r²SCAN+D3(BJ)-ATM predicts that RbLi2InCl6 (R-3) has a one-third of the trace of the high-frequency dielectric tensor of 2.515, a long-wavelength refractive index n∞ averaged over polarisation directions of 1.586 and an extraordinary minus ordinary refractive index of -0.094.

r2SCAN meta-GGA predicts that LiAgTa2O6 (R3) has a one-third of the trace of the high-frequency dielectric tensor of 5.159, a long-wavelength refractive index n∞ averaged over polarisation directions of 2.271 and an extraordinary minus ordinary refractive index of -0.025.

r2SCAN meta-GGA predicts that ordered MgSnSe1.5Te0.5 (Cm) (remark: doubtful) has a one-third of the trace of the high-frequency dielectric tensor of 14.19 and a long-wavelength refractive index n∞ averaged over polarisation directions of 3.767.

GGA-PBEsol predicts that CsGeTeS2 (P1) (constrained to the CsSnTeS2 lattice) (remark: doubtful) has a one-third of the trace of the high-frequency dielectric tensor of 6.189 and a long-wavelength refractive index n∞ averaged over polarisation directions of 2.488.

GGA-PBEsol predicts that Ca2Cu4SeS3 (Cm) (remark: doubtful) has a one-third of the trace of the high-frequency dielectric tensor of 9.080 and a long-wavelength refractive index n∞ averaged over polarisation directions of 3.013.

r2SCAN meta-GGA gives MgSe (Cmc21) a one-third of the trace of the high-frequency dielectric tensor of 4.235 and a long-wavelength refractive index n∞ averaged over polarisation directions of 2.058. Experiment gives MgSe (phase not stated) a refractive index of 2.42 (at 589 nm). Experiment gives MgSe (rock-salt, Fm-3m) an electronic permittivity of 5.95.

r2SCAN meta-GGA gives Ba2NF (R-3m) (6 GPa) (remark: doubtful) a one-third of the trace of the high-frequency dielectric tensor of 5.062 and a long-wavelength refractive index n∞ averaged over polarisation directions of 2.250.

GGA-PBEsol gives AgGeNS (C2/c) (remark: doubtful) a one-third of the trace of the high-frequency dielectric tensor of 7.183 and a long-wavelength refractive index n∞ averaged over polarisation directions of 2.680.

GGA-PBEsol predicts that ordered In0.5Al0.5P (R3m) (biaxial ε∥ = +1%, (11-20) plane) (remark: doubtful) has a one-third of the trace of the high-frequency dielectric tensor of 9.598 and a long-wavelength refractive index n∞ averaged over polarisation directions of 3.098. When In0.5Al0.5P (alloy, F-43m) is measured, the refractive index is 2.9251 (film, at 1735.21 nm, spectroscopic ellipsometry at 1.735 µm).

GGA-PBEsol predicts that K6B2Sb2AsP (P1) has a one-third of the trace of the high-frequency dielectric tensor of 5.136 and a long-wavelength refractive index n∞ averaged over polarisation directions of 2.266.

GAM gives Ag2TlInI4 (P2/m) (constrained to the Na2TlInI4 lattice) a one-third of the trace of the high-frequency dielectric tensor of 6.004 and a long-wavelength refractive index n∞ averaged over polarisation directions of 2.450.

HLE16 predicts that Sr4N2HI (R-3m) (constrained to the Ba4N2HI lattice) has a one-third of the trace of the high-frequency dielectric tensor of 4.178, a long-wavelength refractive index n∞ averaged over polarisation directions of 2.044 and an extraordinary minus ordinary refractive index of -0.123.

r2SCAN meta-GGA predicts that ordered Hg0.25Mg0.75Te0.5Se0.5 (Cmm2) has a one-third of the trace of the high-frequency dielectric tensor of 5.943 and a long-wavelength refractive index n∞ averaged over polarisation directions of 2.438.

GGA-PBEsol predicts that Cd2SnSe2S2 (Fmm2) (remark: doubtful) has a one-third of the trace of the high-frequency dielectric tensor of 6.924 and a long-wavelength refractive index n∞ averaged over polarisation directions of 2.631.

GGA-PBEsol predicts that ordered Cs0.25K0.75HO (P1) has a one-third of the trace of the high-frequency dielectric tensor of 2.718 and a long-wavelength refractive index n∞ averaged over polarisation directions of 1.649.

r2SCAN meta-GGA predicts that RbNa2H3 (Immm) has a one-third of the trace of the high-frequency dielectric tensor of 2.761 and a long-wavelength refractive index n∞ averaged over polarisation directions of 1.662.